First-principles data

trigonal CoAuCu intermetallic (P3m1) was studied in PBEsol, where its electronic DOS in a window of about ±0.2 eV centered on the Fermi energy equals 0.939 states/eV per atom and its largest atomic spin magnetic moment equals 1.710 μ_B. monoclinic manganese platinum oxide MnPt3O8 (C2/m) (+0.75% biaxial strain in the (001) plane) was studied in PBE, where its volume equals 10.7 Å^3/atom. As measured, MgTe (phase not stated) has a zone-centre TO phonon of 235 cm⁻¹ (300 K, Raman spectroscopy). zincblende MgTe was studied in PBEsol (remark: without LO-TO splitting), where its highest phonon wavenumber at q = 0 (without LO–TO splitting) equals 238 1/cm. Within PW91, cubic Fe3Pd intermetallic (Pm-3m) (remark: not the ground state; doubtful) is found to have a volume of 13.0 Å^3/atom. BaCaCd2O4 (P4/mmm) was studied in PBE, where its volume equals 16.7 Å^3/atom. Measurements on HfRu (Pm-3m) find a volume of 16.90 Å³/atom (diffraction). Within r2SCAN, B2 HfRu (Pm-3m) is found to have a volume of 16.8 Å^3/atom. Within WC, cubic Laves phase CaRh2 (at 10 GPa) is found to have a volume of 16.4 Å^3/atom. CsKMnF4 (I4mm) was studied in CHGNet 0.3.0+D3(BJ) (machine-learned potential), where its volume equals 18.4 Å^3/atom. cubic LiDyPd4 intermetallic (F-43m) (-2.25% biaxial strain in the (001) plane, other dimensions held) was studied in PBEsol, where its electronic DOS in a window of about ±0.2 eV centered on the Fermi energy equals 3.178 states/eV per atom, its spin polarisation near the Fermi level equals -81.65 %, its largest atomic spin magnetic moment equals 4.673 μ_B, its E_strain equals 13.76 meV atom⁻¹ and its average in-plane normal stress (+ tensile, − compressive) equals -6.553 GPa. orthorhombic ordered SnS0.8Se0.2 (Immm) (-1% biaxial strain in the (001) plane) was studied in PET-MAD-S 1.6 (machine-learned potential), where its E_strain equals 1.626 meV atom⁻¹ and its average in-plane normal stress (+ tensile, − compressive) equals -1.010 GPa. Within HSE06@PBE, monoclinic yttrium indium aluminum nitride Y3In2Al3N8 (Cm) is found to have a computed bandgap energy of 2.38 eV. wurtzite CuCl (P63mc) (-1% uniaxial strain along [1-100]) was studied in PET-OMat-S+D3(BJ) (machine-learned potential), where its E_strain equals 0.136 meV atom⁻¹ and its uniaxial stress (tension positive) equals -0.222 GPa. Within PBEsol, monoclinic Al6 As2 N3 P1 (Cm) (-4.5% uniaxial strain along [001]) is found to have a volume of 15.0 Å^3/atom. In experiments on unstrained ZrS2 (P-3m1), the band gap is 1.82 eV. Within B3LYP, trigonal zirconium sulfide ZrS2 (P-3m1) (-1.5% biaxial strain in the (0001) plane) is found to have a computed bandgap energy of 1.69 eV. Within LDA, tetragonal In3 P1 Sb2 (I4/mmm) (at 3 GPa) is found to have an electronic DOS in a window of about ±0.2 eV centered on the Fermi energy of 0.531 states/eV per atom. cubic titanium germanide TiGe (F-43m) (on the lattice of SnGe) was studied in LDA, where its G_Hill equals 3.10 GPa, its aggregate Young's modulus Y (VRH) equals 9.03 GPa, its single-crystal elastic constant C11 equals 36.54 GPa, its single-crystal elastic constant C12 equals 32.51 GPa and its single-crystal elastic constant C44 equals 4.14 GPa. Within PET-OMat-S (machine-learned potential), tetragonal magnesium cobalt nickel carbide Mg2Co3Ni3C2 (P-4m2) is found to have a lowest optical phonon frequency at Γ (imaginary shown as negative) of 110.3 1/cm. hexagonal potassium tin arsenide KSnAs (P63mc) was studied in AM05, where its computed direct band gap equals 0.451 eV. scheelite-type HfGeO4 (+2.25% uniaxial strain along [110], other dimensions held) was studied in SevenNet-0 (machine-learned potential) (remark: without LO-TO splitting), where its highest phonon wavenumber at q = 0 (without LO–TO splitting) equals 706 1/cm. Fe2PtNi (I4/mmm) was studied in PBE, where its heat of formation equals -0.20 eV per atom. Within PET-MAD-S 1.6 (machine-learned potential), orthorhombic CaZn4Cu intermetallic (Cmmm) (-0.75% biaxial strain in the (001) plane) is found to have an E_strain of 0.787 meV atom⁻¹ and an average in-plane normal stress (+ tensile, − compressive) of -1.043 GPa. orthorhombic ordered TiGe0.5Si1.5 (C222) (+1.5% uniaxial strain along [001]) was studied in r2SCAN, where its unit-cell edge length a equals 4.824 Å, its unit cell dimension b equals 8.329 Å, its c lattice constant equals 8.719 Å, its ρ equals 4.790 g/cm³, its average distance from each atom to its closest neighbor equals 2.558 Å and its distance from titanium to the closest atom in its first coordination shell equals 2.570 Å. Within PBE, Zr3Ta2Nb2N7 (R3m) is found to have a heat of formation of -1.29 eV per atom. rhombohedral bismuth manganese iron oxide Bi2MnFeO6 (R3) was studied in vdW-DF-cx, where its magnetic moment per atom equals 0.70 Bohr magnetons per atom. Within optB88-vdW, rhombohedral ordered Si0.5Sn0.5 (R-3m) is found to have a computed direct band gap of 0.388 eV. Within PBE, Ru2Nb3N5 (R-3m) (at 3 GPa) is found to have a volume change of -1.153 %. Within revTPSS, tetragonal barium lead titanium oxide BaPbTi2O6 (P4mm) (remark: doubtful: it includes the strain energy of another functional's geometry) is found to have a heat of formation of -2.72 eV per atom. Measurements on unstrained V5B2Si (T2, I4/mcm) find a = 5.81, c = 10.79 Å (X-ray powder diffraction). T2-V5B2Si (+3% uniaxial strain along [110]) was studied in r2SCAN, where its unit-cell edge length a equals 5.827 Å, its c lattice constant equals 10.64 Å, its ρ equals 5.598 g/cm³, its average distance from each atom to its closest neighbor equals 2.187 Å, its distance from vanadium to the closest atom in its first coordination shell equals 2.233 Å and its maximum first-shell V–neighbour separation r_max equals 2.661 Å. triclinic F10 P1 Sb1 (P-1) was studied in r2SCAN+D3(BJ) (remark: doubtful: it includes the strain energy of another functional's geometry), where its heat of formation equals -2.52 eV per atom. tetragonal ordered RuGe0.5Si0.5 (P4/mmm) (-2% biaxial strain in the (110) plane) was studied in PBE, where its volume equals 13.1 Å^3/atom. orthorhombic platinum palladium silicide PtPdSi2 (Pmc21) (+1.2% biaxial strain in the (010) plane) was studied in MACE-MPA-0 (machine-learned potential), where its volume equals 15.2 Å^3/atom. tetragonal ordered Si0.5Ge0.25Sn0.25 (P-4m2) (-2% biaxial strain in the (001) plane) was studied in LDA, where its lowest optical phonon frequency at Γ (imaginary shown as negative) equals 69.25 1/cm.